Calculations on monoclinic In5As3S3 in Cm with the RPA on the bulk modulus (on r2SCAN's orbitals) yield a random phase approximation (RPA) bulk modulus B of 39.1 GPa.

With the RPA on the bulk modulus (on r2SCAN's orbitals), we obtain for cubic Mg3SbN in Pm-3m a random phase approximation (RPA) bulk modulus B of 87.5 GPa.

With the RPA on the bulk modulus (on r2SCAN's orbitals), we obtain for scheelite-type SrMoO4 in I41/a a random phase approximation (RPA) bulk modulus B of 72 GPa. When SrMoO4 (I41/a) is measured, the bulk modulus is 73 GPa (from elastic constants compiled in Landolt-Börnstein).

With the RPA on the bulk modulus (on r2SCAN's orbitals), we obtain for tetragonal Ti2Si in I4/mcm a random phase approximation (RPA) bulk modulus B of 144.5 GPa.

With the RPA on the bulk modulus (on r2SCAN's orbitals), we obtain for chalcopyrite CuAlS2 in I-42d a random phase approximation (RPA) bulk modulus B of 81.6 GPa. Experimentally, CuAlS2 (I-42d) has a bulk modulus of 94 GPa (chalcopyrite).

Calculations on Sc4AuCd3 in P4/mmm with the RPA on the bulk modulus (on r2SCAN's orbitals) yield a random phase approximation (RPA) bulk modulus B of 83.2 GPa.

Calculations on tetragonal Zn2GeSiP4 in I-4 with the RPA on the bulk modulus (on r2SCAN's orbitals) yield a random phase approximation (RPA) bulk modulus B of 89.6 GPa.

Calculations on orthorhombic bismuth metasilicate in Cmc21 with the RPA on the bulk modulus (on r2SCAN's orbitals) yield a random phase approximation (RPA) bulk modulus B of 80 GPa. When Bi2SiO5 (monoclinic ferroelectric, Cc) is measured, the bulk modulus is 69 GPa (300 K, high-pressure synchrotron powder XRD).

Calculations on cubic HfSnF6 in Fm-3m with the RPA on the bulk modulus (on r2SCAN's orbitals) yield a random phase approximation (RPA) bulk modulus B of 57.1 GPa.

Calculations on chalcopyrite AgGaSe2 in I-42d with the RPA on the bulk modulus (on r2SCAN's orbitals) yield a random phase approximation (RPA) bulk modulus B of 59.7 GPa. As measured, it has a bulk modulus of 65 GPa (chalcopyrite).

Calculations on Mg8ZnN6 in P63/mcm with the RPA on the bulk modulus (on r2SCAN's orbitals) yield a random phase approximation (RPA) bulk modulus B of 117.4 GPa.

Calculations on CdInPS in R3m with the RPA on the bulk modulus (on r2SCAN's orbitals) yield a random phase approximation (RPA) bulk modulus B of 67.2 GPa.

Calculations on rhombohedral MoBe3 in R-3m with the RPA on the bulk modulus (on r2SCAN's orbitals) yield a random phase approximation (RPA) bulk modulus B of 183 GPa.

With the RPA on the bulk modulus (on r2SCAN's orbitals), we obtain for tetragonal ScNi2Si2 in I4/mmm a random phase approximation (RPA) bulk modulus B of 143.1 GPa.

With the RPA on the bulk modulus (on r2SCAN's orbitals), we obtain for tetragonal NbRh in P4/mmm a random phase approximation (RPA) bulk modulus B of 234 GPa.

With the RPA on the bulk modulus (on r2SCAN's orbitals), we obtain for tetragonal BiSc2O2 in I4/mmm a random phase approximation (RPA) bulk modulus B of 88 GPa.

With the RPA on the bulk modulus (on r2SCAN's orbitals), we obtain for trigonal Li2AgF3 in P-3m1 a random phase approximation (RPA) bulk modulus B of 74 GPa.

Calculations on tetragonal CuAgAu2 in P4/mmm with the RPA on the bulk modulus (on r2SCAN's orbitals) yield a random phase approximation (RPA) bulk modulus B of 147 GPa.

With the RPA on the bulk modulus (on r2SCAN's orbitals), we obtain for tetragonal Nb3Mo2 in I4/mmm a random phase approximation (RPA) bulk modulus B of 212 GPa.

With the RPA on the bulk modulus (on r2SCAN's orbitals), we obtain for zinc-blende magnesium selenide a random phase approximation (RPA) bulk modulus B of 51.4 GPa. When MgSe (Fm-3m) is measured, the bulk modulus is 62.8 GPa (powder, energy-dispersive X-ray diffraction under pressure).

With the RPA on the bulk modulus (on r2SCAN's orbitals), we obtain for trigonal Bi2Mg4O9 in P-3c1 a random phase approximation (RPA) bulk modulus B of 139 GPa.

Calculations on D022 titanium trialuminide with the RPA on the bulk modulus (on r2SCAN's orbitals) yield a random phase approximation (RPA) bulk modulus B of 108 GPa. As measured, it has a bulk modulus of 97 GPa (ultrasonic pulse echo).

With the RPA on the bulk modulus (on r2SCAN's orbitals), we obtain for LiAlTe2 in I-42d a random phase approximation (RPA) bulk modulus B of 33.3 GPa.

With the RPA on the bulk modulus (on r2SCAN's orbitals), we obtain for kesterite Cu2ZnSiTe4 a random phase approximation (RPA) bulk modulus B of 57.4 GPa.